## tetragonal Ba3CaTe4 (#123)
DFT-HSE06 results
elastic stiffness constant C33: 74.98 GPa
elastic stiffness constant C44: 12.88 GPa
Voigt-Reuss-Hill Poisson ratio ν_VRH: 0.255
longitudinal wave velocity of the polycrystalline aggregate: 3.413 km/s
speed of sound (shear waves, polycrystal): 1.957 km/s
ΘD (elastic): 187.5 K

## tetragonal Cu9AuSn2 (#123)
DFT-r2SCAN results
elastic stiffness constant C33: 172.2 GPa
elastic stiffness constant C44: 68.87 GPa
Voigt-Reuss-Hill Poisson ratio ν_VRH: 0.340
longitudinal wave velocity of the polycrystalline aggregate: 4.452 km/s
speed of sound (shear waves, polycrystal): 2.193 km/s
ΘD (elastic): 306.4 K

## WPt3 (R-3m)
HISS results
elastic stiffness constant C33: 489.9 GPa
elastic stiffness constant C44: 74.06 GPa
Voigt-Reuss-Hill Poisson ratio ν_VRH: 0.430
longitudinal wave velocity of the polycrystalline aggregate: 4.109 km/s
speed of sound (shear waves, polycrystal): 1.442 km/s
ΘD (elastic): 197.5 K

## HfZrN2O (I4mm)
DFT-PBEsol results
elastic stiffness constant C33: 276.9 GPa
elastic stiffness constant C44: 18.73 GPa
Voigt-Reuss-Hill Poisson ratio ν_VRH: 0.383
longitudinal wave velocity of the polycrystalline aggregate: 5.990 km/s
speed of sound (shear waves, polycrystal): 2.608 km/s
ΘD (elastic): 338.6 K

## hexagonal Ti6Ge2Si (#189)
DFT-r2SCAN results
elastic stiffness constant C33: 187.2 GPa
elastic stiffness constant C44: 97.66 GPa
Voigt-Reuss-Hill Poisson ratio ν_VRH: 0.255
longitudinal wave velocity of the polycrystalline aggregate: 6.920 km/s
speed of sound (shear waves, polycrystal): 3.970 km/s
ΘD (elastic): 520.5 K

## hexagonal Lu3O (#193), lattice parameters set to Sc3O values
DFT-PBEsol results
elastic stiffness constant C33: 215.2 GPa
elastic stiffness constant C44: 67.73 GPa
Voigt-Reuss-Hill Poisson ratio ν_VRH: 0.275
longitudinal wave velocity of the polycrystalline aggregate: 4.140 km/s
speed of sound (shear waves, polycrystal): 2.306 km/s
ΘD (elastic): 293.4 K

## rhombohedral Pd3Tl2SeS (#160)
DFT-HSE06 results
elastic stiffness constant C33: 76.62 GPa
elastic stiffness constant C44: 16.53 GPa
Voigt-Reuss-Hill Poisson ratio ν_VRH: 0.411
longitudinal wave velocity of the polycrystalline aggregate: 2.683 km/s
speed of sound (shear waves, polycrystal): 1.040 km/s
ΘD (elastic): 128.0 K

## tetragonal SnGeS4 (#112)
DFT-PBEsol results
elastic stiffness constant C33: 40.14 GPa
elastic stiffness constant C44: 21.98 GPa
Voigt-Reuss-Hill Poisson ratio ν_VRH: 0.311
longitudinal wave velocity of the polycrystalline aggregate: 3.316 km/s
speed of sound (shear waves, polycrystal): 1.738 km/s
ΘD (elastic): 198.8 K

## rhombohedral Ru2NiAl4 (#166)
DFT-PBEsol results
elastic stiffness constant C33: 212.3 GPa
elastic stiffness constant C44: 50.80 GPa
Voigt-Reuss-Hill Poisson ratio ν_VRH: 0.336
longitudinal wave velocity of the polycrystalline aggregate: 6.277 km/s
speed of sound (shear waves, polycrystal): 3.119 km/s
ΘD (elastic): 431.4 K

## rhombohedral Ga13C2 (#166)
DFT-PBEsol results
elastic stiffness constant C33: 135.2 GPa
elastic stiffness constant C44: 29.95 GPa
Voigt-Reuss-Hill Poisson ratio ν_VRH: 0.312
longitudinal wave velocity of the polycrystalline aggregate: 4.639 km/s
speed of sound (shear waves, polycrystal): 2.426 km/s
ΘD (elastic): 301.1 K

## LuCu3P2 (P-3m1)
DFT-r2SCAN results
elastic stiffness constant C33: 157.0 GPa
elastic stiffness constant C44: 35.03 GPa
Voigt-Reuss-Hill Poisson ratio ν_VRH: 0.382
longitudinal wave velocity of the polycrystalline aggregate: 4.499 km/s
speed of sound (shear waves, polycrystal): 1.964 km/s
ΘD (elastic): 271.2 K

## beta-cristobalite SiO2 (#122)
DFT-HSE06 results
elastic stiffness constant C33: 91.68 GPa
elastic stiffness constant C44: 23.99 GPa
Voigt-Reuss-Hill Poisson ratio ν_VRH: 0.060
longitudinal wave velocity of the polycrystalline aggregate: 5.661 km/s
speed of sound (shear waves, polycrystal): 3.874 km/s
ΘD (elastic): 505.3 K
experimental value: SiO2 (amorphous): Poisson's ratio 0.17 (glass), longitudinal speed of sound 5968 m/s (293 K, fused silica), transverse speed of sound 3764 m/s (293 K, fused silica); SiO2 (quartz, P3121): Debye temperature 560 K (single crystal, low-temperature limit)

## La3AuN3 (P4/mmm)
vdW-DF2 results
elastic stiffness constant C33: 222.7 GPa
elastic stiffness constant C44: 48.73 GPa
Voigt-Reuss-Hill Poisson ratio ν_VRH: 0.276
longitudinal wave velocity of the polycrystalline aggregate: 4.768 km/s
speed of sound (shear waves, polycrystal): 2.652 km/s
ΘD (elastic): 324.5 K

## trigonal SrScNi2Ga2 (#164), lattice parameters set to SrScPt2Ga2 values
DFT-r2SCAN results
remark: doubtful: a control may not isolate what it is meant to, or may not be quite as described
elastic stiffness constant C33: 83.71 GPa
elastic stiffness constant C44: 21.82 GPa

## trigonal LaLuCu2O4 (#164)
DFT-HSE06 results
elastic stiffness constant C33: 252.4 GPa
elastic stiffness constant C44: 13.62 GPa
Voigt-Reuss-Hill Poisson ratio ν_VRH: 0.373
longitudinal wave velocity of the polycrystalline aggregate: 4.999 km/s
speed of sound (shear waves, polycrystal): 2.248 km/s
ΘD (elastic): 296.6 K

## BaPbCoGe2 (I4mm)
DFT-HSE06 results
elastic stiffness constant C33: 120.8 GPa
elastic stiffness constant C44: 27.06 GPa
Voigt-Reuss-Hill Poisson ratio ν_VRH: 0.294
longitudinal wave velocity of the polycrystalline aggregate: 3.769 km/s
speed of sound (shear waves, polycrystal): 2.036 km/s
ΘD (elastic): 240.8 K

## tetragonal CaLiSeF (#129)
DFT-PBEsol results
elastic stiffness constant C33: 85.92 GPa
elastic stiffness constant C44: 33.94 GPa
Voigt-Reuss-Hill Poisson ratio ν_VRH: 0.246
longitudinal wave velocity of the polycrystalline aggregate: 5.258 km/s
speed of sound (shear waves, polycrystal): 3.051 km/s
ΘD (elastic): 394.7 K

## chalcopyrite AgInSe2
DFT-r2SCAN results
elastic stiffness constant C33: 60.51 GPa
elastic stiffness constant C44: 19.00 GPa
Voigt-Reuss-Hill Poisson ratio ν_VRH: 0.378
longitudinal wave velocity of the polycrystalline aggregate: 3.509 km/s
speed of sound (shear waves, polycrystal): 1.555 km/s
ΘD (elastic): 172.0 K
experimental value: longitudinal speed of sound 3.296 km/s (tetragonal chalcopyrite, ceramic, ultrasonic resonance interference), transverse speed of sound 1.515 km/s (tetragonal chalcopyrite, ceramic, ultrasonic resonance interference), Debye temperature 138 K (chalcopyrite, single crystal)

## Mo2W5 (R-3m)
DFT-r2SCAN results
elastic stiffness constant C33: 479.6 GPa
elastic stiffness constant C44: 160.4 GPa
Voigt-Reuss-Hill Poisson ratio ν_VRH: 0.291
longitudinal wave velocity of the polycrystalline aggregate: 5.495 km/s
speed of sound (shear waves, polycrystal): 2.982 km/s
ΘD (elastic): 394.3 K

## trigonal NaMgSbCl6 (#149)
BLYP results
elastic stiffness constant C33: 30.37 GPa
elastic stiffness constant C44: 8.70 GPa
Voigt-Reuss-Hill Poisson ratio ν_VRH: 0.329
longitudinal wave velocity of the polycrystalline aggregate: 3.847 km/s
speed of sound (shear waves, polycrystal): 1.941 km/s
ΘD (elastic): 214.9 K

## tetragonal Cs3TeO4F (#140)
DFT-PBEsol results
elastic stiffness constant C33: 39.38 GPa
elastic stiffness constant C44: 16.13 GPa
Voigt-Reuss-Hill Poisson ratio ν_VRH: 0.275
longitudinal wave velocity of the polycrystalline aggregate: 2.849 km/s
speed of sound (shear waves, polycrystal): 1.588 km/s
ΘD (elastic): 184.9 K

## tetragonal HfTi4N5 (#139)
DFT-r2SCAN results
elastic stiffness constant C33: 559.5 GPa
elastic stiffness constant C44: 164.3 GPa
Voigt-Reuss-Hill Poisson ratio ν_VRH: 0.228
longitudinal wave velocity of the polycrystalline aggregate: 8.565 km/s
speed of sound (shear waves, polycrystal): 5.083 km/s
ΘD (elastic): 778.0 K

## α-NbO2
DFT-r2SCAN results
elastic stiffness constant C33: 393.5 GPa
elastic stiffness constant C44: 91.98 GPa
Voigt-Reuss-Hill Poisson ratio ν_VRH: 0.330
longitudinal wave velocity of the polycrystalline aggregate: 7.822 km/s
speed of sound (shear waves, polycrystal): 3.943 km/s
ΘD (elastic): 578.9 K
experimental value: C33 388 GPa (low-temperature phase (distorted rutile), at low temperature), C44 94 GPa (single crystal, 293 K), Poisson's ratio 0.318 (tetragonal, 298 K, Hill average from single-crystal constants, ultrasonic pulse), longitudinal speed of sound 7.832 km/s (tetragonal, 296 K, Hill average from single-crystal constants, ultrasonic pulse), transverse speed of sound 4.069 km/s (tetragonal, 298 K, Hill average from single-crystal constants, ultrasonic pulse), Debye temperature 594.8 K (tetragonal, 296 K, from elastic constants, Hill average of measured single-crystal constants)

## Sc4RuIr (I422), at 4 GPa
DFT-HSE06 results
elastic stiffness constant C33: 241.0 GPa
elastic stiffness constant C44: 14.31 GPa
Voigt-Reuss-Hill Poisson ratio ν_VRH: 0.376
longitudinal wave velocity of the polycrystalline aggregate: 4.962 km/s
speed of sound (shear waves, polycrystal): 2.215 km/s
ΘD (elastic): 277.3 K

## tetragonal Sr3Mg4Y (#123)
DFT-PBEsol results
elastic stiffness constant C33: 32.63 GPa
elastic stiffness constant C44: 23.36 GPa
Voigt-Reuss-Hill Poisson ratio ν_VRH: 0.256
longitudinal wave velocity of the polycrystalline aggregate: 3.922 km/s
speed of sound (shear waves, polycrystal): 2.246 km/s
ΘD (elastic): 232.2 K

## trigonal FrKNaSb (#164), lattice parameters set to FrRbNaSb values
DFT-r2SCAN results
elastic stiffness constant C33: 6.28 GPa
elastic stiffness constant C44: 6.83 GPa
Voigt-Reuss-Hill Poisson ratio ν_VRH: 0.198
longitudinal wave velocity of the polycrystalline aggregate: 2.085 km/s
speed of sound (shear waves, polycrystal): 1.280 km/s
ΘD (elastic): 117.9 K

## rhombohedral CClN (#160)
HSE06+D3 results
elastic stiffness constant C33: 51.09 GPa
elastic stiffness constant C44: 1.56 GPa
Voigt-Reuss-Hill Poisson ratio ν_VRH: 0.280

## rhombohedral NbAl5 (#155)
DFT-HSE06 results
elastic stiffness constant C33: 285.8 GPa
elastic stiffness constant C44: 103.4 GPa
Voigt-Reuss-Hill Poisson ratio ν_VRH: 0.184
longitudinal wave velocity of the polycrystalline aggregate: 7.715 km/s
speed of sound (shear waves, polycrystal): 4.801 km/s
ΘD (elastic): 623.0 K

## hexagonal LaCu (#194)
DFT-PBEsol results
elastic stiffness constant C33: 19.22 GPa
elastic stiffness constant C44: 17.20 GPa
Voigt-Reuss-Hill Poisson ratio ν_VRH: 0.302
longitudinal wave velocity of the polycrystalline aggregate: 2.533 km/s
speed of sound (shear waves, polycrystal): 1.348 km/s
ΘD (elastic): 155.4 K

## tetragonal Mn5C3 (#140)
DFT-PBEsol results
elastic stiffness constant C33: 541.5 GPa
elastic stiffness constant C44: 103.6 GPa
Voigt-Reuss-Hill Poisson ratio ν_VRH: 0.316
longitudinal wave velocity of the polycrystalline aggregate: 8.539 km/s
speed of sound (shear waves, polycrystal): 4.427 km/s
ΘD (elastic): 738.0 K

## tetragonal LiO2I (#138)
rev-vdW-DF2 results
elastic stiffness constant C33: 66.20 GPa
elastic stiffness constant C44: 11.61 GPa
Voigt-Reuss-Hill Poisson ratio ν_VRH: 0.306

## tetragonal Nb3S2 (#139)
rVV10 results
elastic stiffness constant C33: 55.22 GPa
elastic stiffness constant C44: 23.56 GPa
Voigt-Reuss-Hill Poisson ratio ν_VRH: 0.223